Fe5NiPt4 [#123] by r²SCAN (remark: without LO-TO splitting) → highest optical phonon frequency at Γ 264 1/cm
F5K [#141] by PET-MAD-S 1.6 (machine-learned potential) (remark: doubtful: it relaxed to a cell whose proportions differ from the given one's by over 8%; without LO-TO splitting) → highest optical phonon frequency at Γ 634 1/cm
Ba5OSb2Te [#123] by MACE-MPA-0 (machine-learned potential) (remark: without LO-TO splitting) → highest optical phonon frequency at Γ 187 1/cm
Al4CuRu [#12] by PET-OMat-S (machine-learned potential) (remark: doubtful: it relaxed to a cell whose proportions differ from the given one's by over 8%; without LO-TO splitting) → highest optical phonon frequency at Γ 409 1/cm
Au2SbSe [#166] by PET-MAD-S 1.6 (machine-learned potential) (remark: without LO-TO splitting) → highest optical phonon frequency at Γ 144 1/cm
K2AgBr7 [I4/mmm] by PET-OMat-S (machine-learned potential) (remark: without LO-TO splitting) → highest optical phonon frequency at Γ 242 1/cm
CuGaNi2 [#123] by GGA-PBEsol (remark: without LO-TO splitting) → highest optical phonon frequency at Γ 279 1/cm
Nb2Ir3Zn [P4/mmm] by MACE-MPA-0 (machine-learned potential) (remark: without LO-TO splitting) → highest optical phonon frequency at Γ 206 1/cm
AuMgY2 [#225] by r²SCAN (remark: without LO-TO splitting) → highest optical phonon frequency at Γ 239 1/cm
CrNi4Se8 [#216] by PET-OMat-S (machine-learned potential) (remark: not the ground state; without LO-TO splitting) → highest optical phonon frequency at Γ 265 1/cm
Cd4ZnSeTe4 [I-4m2] by PET-OMAD-S (machine-learned potential) (remark: without LO-TO splitting) → highest optical phonon frequency at Γ 185 1/cm
Li2SiO3 [Cmc21] by GGA-PBEsol (remark: without LO-TO splitting) → highest optical phonon frequency at Γ 1013 1/cm
CdS3TeZn3 [#160] by LDA (remark: without LO-TO splitting) → highest optical phonon frequency at Γ 304 1/cm
In4B3N6P [R3m] by PET-OMat-S (machine-learned potential) (remark: without LO-TO splitting) → highest optical phonon frequency at Γ 1199 1/cm
HgP4TeTl4 [#160] by LDA (remark: without LO-TO splitting) → highest optical phonon frequency at Γ 309 1/cm
NbS2, sheet, uniaxial ΔL/L0 = +2% along the in-plane direction orthogonal to a shortest lattice vector by GGA-PBEsol (remark: without LO-TO splitting) → highest optical phonon frequency at Γ 400 1/cm
cubic O3SnTi, optimization started from an orthorhombic Pmmm cell by GGA-PBEsol (remark: without LO-TO splitting) → highest optical phonon frequency at Γ 499 1/cm [observed: O3SnTi (R-3): highest zone-centre phonon = 706 cm⁻¹ (powder, 300 K, Raman)]
CaGa2Te4 [#111] by GGA-PBEsol (remark: without LO-TO splitting) → highest optical phonon frequency at Γ 231 1/cm
Ba2Pt6Si [#12] by PET-OMat-S (machine-learned potential) (remark: without LO-TO splitting) → highest optical phonon frequency at Γ 313 1/cm
Co2NiSc4Zn [#166] by MACE-MPA-0 (machine-learned potential) (remark: without LO-TO splitting) → highest optical phonon frequency at Γ 216 1/cm
H6Sr2Zn [#139] by PET-MAD-S 1.6 (machine-learned potential) (remark: without LO-TO splitting) → highest optical phonon frequency at Γ 1435 1/cm
C36H22Br3N10 [#2], under an applied pressure of 0.5 GPa by rVV10 (remark: without LO-TO splitting) → highest optical phonon frequency at Γ 3134 1/cm
Sr2Pt3CdSb4 [P-4m2] by PET-OMat-S (machine-learned potential) (remark: without LO-TO splitting) → highest optical phonon frequency at Γ 172 1/cm
AlW8 [#71] by SevenNet-0 (machine-learned potential) (remark: without LO-TO splitting) → highest optical phonon frequency at Γ 286 1/cm
AuLa2Ni4Si3 [#115] by SevenNet-l3i5 (machine-learned potential) (remark: without LO-TO splitting) → highest optical phonon frequency at Γ 343 1/cm
Cu2HgS3SeSn [#8] by PET-OMAD-S (machine-learned potential) (remark: without LO-TO splitting) → highest optical phonon frequency at Γ 321 1/cm
Y2Ni2Si [Immm] by MACE-MPA-0 (machine-learned potential) (remark: without LO-TO splitting) → highest optical phonon frequency at Γ 285 1/cm
MoNi3 [#223] by GAM (remark: without LO-TO splitting) → highest optical phonon frequency at Γ 398 1/cm
SSc6SnTe4 [#12] by HSE (remark: without LO-TO splitting) → highest optical phonon frequency at Γ 344 1/cm
Pb5S5SeSn [#6] by PET-MAD-S 1.6 (machine-learned potential) (remark: without LO-TO splitting) → highest optical phonon frequency at Γ 230 1/cm
γ-Ba4O9Ta2 [#176], +2.4% strain along [1-100], no Poisson relaxation by GGA-PBEsol (remark: without LO-TO splitting) → highest optical phonon frequency at Γ 773 1/cm
AgAuI4 [#12] by PET-MAD-S 1.6+D3(BJ) (machine-learned potential) (remark: without LO-TO splitting) → highest optical phonon frequency at Γ 188 1/cm